AuCuSn$_2$ in P$\bar{3}$m1 was studied in PBEsol, where its elastic constant C13 equals 63.65 GPa, its elastic constant C33 equals 174.0 GPa and its elastic constant C44 equals 43.39 GPa.
Within PBE+D3(BJ), WMoTe4 in P21/m (+1.2% uniaxial strain along [100]) is found to have a lattice constant a of 6.373 Å, a lattice constant b of 3.459 Å, a lattice constant c of 13.30 Å, a density of 8.979 g/cm³, a mean distance to the nearest neighbour of 2.731 Å and a shortest distance from Te to its first shell of neighbours of 2.694 Å.
Within LDA, MoTi in Cmme is found to have a density of states within about 0.2 eV of the Fermi level of 1.371 states/eV per atom.
BiF$_6$Rb in R$\bar{3}$ was studied in r2SCAN, where its lowest optical phonon at the zone centre (negative if imaginary) equals 74.30 cm⁻¹, its mean electronic relative permittivity equals 2.218, its long-wavelength refractive index (mean over directions) equals 1.489 and its birefringence (extraordinary less ordinary index) equals 0.018.
AgCuO in Cmme was studied in PBEsol, where its lowest optical phonon at the zone centre (negative if imaginary) equals 33.84 cm⁻¹.
Mn3AgN in P-4m2 (+1% biaxial strain in the (001) plane) was studied in PBEsol, where its magnetic moment equals 0.00 μB/atom.
AlCoRuTa in P4mm (under 4 GPa pressure) was studied in PBEsol, where its density of states within about 0.2 eV of the Fermi level equals 0.569 states/eV per atom and its mean Fermi velocity equals 3.349 10⁵ m/s.
ordered Ba$_{0.5}$Sr$_{0.5}$NbO$_3$ in P4/mmm was studied in r2SCAN, where its volume equals 13.5 Å³/atom.
Au$_7$Rb$_4$Sn$_2$ in R$\bar{3}$m ((11$\bar{2}$0)-plane biaxial strain: +2.25%, cell clamped out of plane) was studied in PBE, where its theoretical band gap equals 0.00 eV.
ordered Mg$_{0.2}$Cd$_{0.2}$Hg$_{0.6}$Se in Imm2 was studied in HSE06+D3(BJ), where its theoretical smallest direct gap equals 0.827 eV.
Au$_3$Co$_3$Sn$_2$ in Amm2 (uniaxial strain ∥ [100]: -3%, transverse dimensions constant) was studied in PBEsol, where its mean distance to the nearest neighbour equals 2.558 Å, its shortest distance from Sn to its first shell of neighbours equals 2.592 Å and its longest distance from Sn to its first shell of neighbours equals 2.865 Å.
Within PET-OMAD-S (machine-learned potential), Al$_2$As$_2$GaSb in P3m1 is found to have a lowest optical phonon at the zone centre (negative if imaginary) of 50.55 cm⁻¹.
Within PBE, HfZr3S8 in C2/m is found to have a volume of 20.4 Å³/atom.
Within PET-OMAD-S (machine-learned potential), Mg$_6$Se$_5$Te in R3 is found to have a volume of 27.2 Å³/atom.
AsLa in F$\bar{4}$3m was studied in LDA (remark: doubtful: it includes the strain energy of another functional's geometry), where its energy relative to the rocksalt structure equals 595.5 meV/atom.
W3TiS5Se3 in P3m1 was studied in rev-vdW-DF2, where its theoretical band gap equals 0.00 eV.
Within PBEsol, HfPbS$_2$Sb$_2$ in P4mm (remark: doubtful) is found to have a density of states within about 0.2 eV of the Fermi level of 0.027 states/eV per atom.
Within r2SCAN, ordered Ge$_{0.5}$Si$_{4.5}$C$_2$ in Cm (under biaxial strain of +1% in the (100) plane) is found to have a lattice constant a of 14.98 Å, a lattice constant b of 3.427 Å, a lattice constant c of 8.541 Å, a density of 3.072 g/cm³, a mean distance to the nearest neighbour of 1.970 Å and a shortest distance from C to its first shell of neighbours of 1.906 Å.
SSe$_2$Sn$_6$Te$_3$ in C2 was studied in PET-OMAD-S (machine-learned potential) (remark: without LO-TO splitting), where its highest zone-center phonon equals 145 cm-1.
Within PBE, AlBN$_2$ in P3m1 (under biaxial strain of -1.5% in the (0001) plane) is found to have an energy relative to the unstrained cell of 6.866 meV/atom and a mean in-plane stress, positive in tension of -8.538 GPa.
Within r2SCAN, Mn$_2$Nb$_2$O$_7$ in Fd$\bar{3}$m is found to have a largest spin moment on one atom of 4.600 μB.
Within PBE+D3(BJ), ordered In$_{0.25}$Ga$_{0.75}$Se$_{0.5}$S$_{0.5}$ in P3m1 (+3% strain applied along the [1$\bar{1}$00] axis) is found to have a lattice constant a of 3.828 Å, a lattice constant c of 15.80 Å, a density of 4.607 g/cm³, a mean distance to the nearest neighbour of 2.460 Å, a shortest distance from In to its first shell of neighbours of 2.511 Å and a longest distance from In to its first shell of neighbours of 2.624 Å.
Cl$_6$Cs$_2$CuSc in P$\bar{3}$m1 was studied in PBEsol (remark: doubtful), where its hole mass (harmonic mean over directions) equals 6.121 m_e.
NiSn$_2$Zn in P$\bar{3}$m1 was studied in PBEsol, where its density of states at the Fermi level equals 0.376 states/eV per atom, its mean Fermi velocity equals 9.049 10⁵ m/s, its shear modulus (Hill average) equals 39.94 GPa, its Young's modulus (Hill average) equals 104.1 GPa, its elastic constant C11 equals 137.5 GPa and its elastic constant C12 equals 70.82 GPa.
3R-CuInO$_2$ was studied in r2SCAN+D3(BJ), where its theoretical band gap equals 0.65 eV.
Within GFN1-xTB (tight binding), Ge in I4/mmm is found to have a volume of 25.5 Å³/atom. Experimentally, Ge (Fd-3m) has a volume of 22.64 Å³/atom (298 K, diffraction).
Mo$_2$S$_8$VW in Pmm2 (under biaxial strain of -2.25% in the (100) plane) was studied in r2SCAN, where its density of states within about 0.4 eV of the Fermi level equals 0.231 states/eV per atom.
Within GLLB-SC, BeZn2S2Se in P3m1 is found to have an electron effective mass of 0.21 m_e.
Within HSE06, ordered Sc$_{0.5}$In$_{0.25}$Al$_{0.25}$N in Pmmm (under 20 GPa pressure) is found to have a theoretical band gap of 1.91 eV.
Within PBE+U, CoGa$_{12}$Gd$_4$ in Im$\bar{3}$m is found to have a formation energy of -0.53 eV/atom.
Within HSE06@PBE, cubic SeZn (under biaxial strain of +1% in the (001) plane) is found to have a theoretical smallest direct gap of 2.276 eV. In the lab, unstrained SeZn (F-43m) shows a band gap of 2.71 eV (direct).
A sheet of PtS$_6$TiZr (under an in-plane biaxial strain of +0.75%) was studied in HSE06, where its theoretical smallest direct gap equals 2.053 eV.